Computed values

* Bi₄CdGa₄S (space group R3m), (010) surface, film 6.6 angstroms in thickness: r2SCAN+D4 surface energy σ 0.47 J m-2
* NbSnTi₂ (space group Cmcm): LDA (remark: doubtful: it includes the strain energy of another functional's geometry) formation energy per atom -0.36 eV per atom
* CaHfNi₂ (space group P4/mmm): r2SCAN formation energy per atom -0.28 eV per atom
* Ti4CuZn (space group P4/mmm), (110) surface, 4.1 Å film: PBEsol surface energy σ 2.03 J m-2
* Mo₄S₃Se₃Te₂ (space group Cm), neutral sulfur vacancy (site 3 of 3), 24 atoms per supercell: mBEEF calculated E_LUMO − E_HOMO 0.083 eV
* BiCa₄ITe₂ (space group I4/mmm): PBEsol elastic-constant Debye temperature TD 220.0 K
* Hf₂O₆PbSr (space group Amm2), nitrogen on the oxygen site (site 4 of 4), site fraction 1/18: PBEsol substitutional energy 5.18 eV
* La₄MoS₂SeTe₈ (space group Cm): mBEEF net magnetic moment μ 0.10 Bohr magnetons per atom
* MoTe₄W (space group Cmm2), two-dimensional (2D) nanosheet, 2 ML: r2SCAN+rVV10 directionally averaged hole effective mass (harmonic mean) 0.495 m_e
* Cd₂HgMg₂SeTe₄ (space group Cm): LDA (remark: doubtful: it includes the strain energy of another functional's geometry) formation energy per atom -0.52 eV per atom
* dibismuth tritelluride (Bi₂Te₃) (space group Pnma), two-dimensional (2D) nanosheet, 2 ML: LDA (remark: doubtful) electron band mass 0.12 m_e
* Br₆Li₂Pt (space group P-31m): r2SCAN+rVV10 (remark: doubtful: it includes the strain energy of another functional's geometry) formation energy per atom -1.19 eV per atom
* ZrTiPdIn (space group P4mm), (110) surface, 10.6 Å film: r2SCAN+SOC surface energy σ 1.41 J m-2
* IrRu₂Si₃ (space group P4/mmm), (101) surface, film 11.2 angstroms in thickness: r2SCAN+SOC WF 4.71 eV
* Hg₂S₃SeZn₂ (space group Cm), (010) surface, film 10.0 angstroms in thickness: SevenNet-0 (machine-learned potential) surface energy σ 0.20 J m-2
* wolframite-type gallium orthotantalate: DD-r2SCANH calculated largest spacing between adjacent energy levels near the Fermi level 6.026 eV, calculated E_LUMO − E_HOMO 6.026 eV; vs observed: band gap = 4.61 eV (powder, diffuse reflectance)
* CdK₂O₂ (space group Pbcn), (010) surface, film 6.1 angstroms in thickness: r2SCAN surface energy σ 0.71 J m-2
* iron pernitride (FeN₂) (space group Pnnm), (010) surface, film 4.6 angstroms in thickness: r2SCAN+SOC calculated E_gap 0.00 eV
* Cl₁₇PW₆ (space group Imm2), neutral chlorine vacancy (site 6 of 8), 24 atoms per supercell: r2SCAN (remark: doubtful: the cells may be in different spin or electronic states, so their differences needn't come from the stated change) calculated largest spacing between adjacent energy levels near the Fermi level 0.373 eV, calculated E_LUMO − E_HOMO 0.373 eV
* magnesium metavanadate (MgV₂O₆) (space group C2/m), scandium on the vanadium site, site fraction 1/6: LDA (remark: doubtful: the run may have ended in a false, metastable or unconverged electronic or spin state) net spin magnetic moment per cell 0.000 Bohr magnetons, largest atomic spin magnetic moment 0.000 Bohr magnetons
* O₈Ti₃V (space group Immm): WC density of states N(E) averaged over approximately EF ± 0.4 eV 0.278 states/eV per atom, spin polarisation near the Fermi level 90.69 %, largest atomic spin magnetic moment 0.879 Bohr magnetons
* Ir5GaAl4 (space group P4/mmm), neutral Ir vacancy (site 2 of 3), 40-atom cell, from the pure elements: HSE06 (remark: doubtful: it includes the strain energy of another functional's geometry) defect formation energy 1.71 eV
* In₃Te (space group R-3m), (11-20) surface, film 8.2 angstroms in thickness: TM (remark: doubtful: it includes the strain energy of another functional's geometry) surface energy σ 0.42 J m-2
* BeH2 (space group I-42d), (110) surface, 5.6 Å film: PBEsol+D3 surface energy σ 1.22 J m-2